GGA-PBEsol run on wurtzite ZnS [P63mc] finished: softest optical mode frequency at q = 0 (negative if unstable) = 65.11 1/cm, average ε_∞ = 5.991; vs lab value: ZnS (phase not stated): electronic permittivity 5.2 (optical dielectric constant)
GGA-PBEsol run on barium lead titanium oxide (BaPbTi2O6) [R3m, no. 160] finished: theoretical density = 7.130 g/cc, mean nearest-neighbour (NN) spacing = 2.026 Å, lattice constant a = 5.597 Å, c-axis lattice parameter = 13.81 Å, mean distance between the lead site and the 12 closest atoms = 2.815 Å
DFT-LDA run on ReSTe [R3m, no. 160] finished: atomic volume = 19.9 Å^3/atom; vs lab value: ReSTe (F-43m): volume 21.11 Å³/atom (296 K, diffraction)
PET-OMat-S (machine-learned potential) run on Cu2CoMnO4 [I-4m2] (remark: doubtful: it relaxed to a cell whose proportions differ from the given one's by over 8%) finished: compression modulus = 123 GPa
GFN1-xTB (tight binding) run on Ga3AlN4 [P3m1] finished: atomic volume = 12.8 Å^3/atom
r²SCAN run on Ge2SeTe [Cm, no. 8], (010)-plane biaxial strain: +2% finished: distance from Se to its farthest first-shell neighbor = 3.350 Å, (010) out-of-plane strain = -0.891 %
DFT-LDA run on lead mercury tin sulfide (Pb4HgSnS6) [P-3m1, no. 164] finished: hole effective mass (harmonic mean over directions) = 0.273 m₀
vdW-DF-cx run on Au [Fm-3m] finished: compression modulus = 189 GPa; vs lab value: bulk modulus 171 GPa (isothermal)
r²SCAN run on Cr2In intermetallic [I4/mmm, no. 139], under +5.4% shear between [100] and [001] finished: computed band gap = 0.00 eV
GGA-PBE run on Ru4Pt intermetallic [P-3m1, no. 164], (0001) plane strained biaxially by -3%, remaining dimensions unchanged finished: computed band gap = 0.00 eV
r²SCAN run on AgCuCoSn [F-43m] finished: N(E) within ~0.2 eV of E_F = 0.289 states/eV per atom, avg. Fermi velocity v_F = 7.935 10⁵ m/s, spin polarization near E_F = -13.40 %, maximum local spin moment = 1.645 Bohr magnetons
r2SCAN+D3(BJ) run on cinnabar-type mercury selenide, (10-10)-plane biaxial strain: +3% finished: computed band gap = 1.12 eV; vs lab value: unstrained HgSe (F-43m): band gap 0.0 eV (zero-gap material)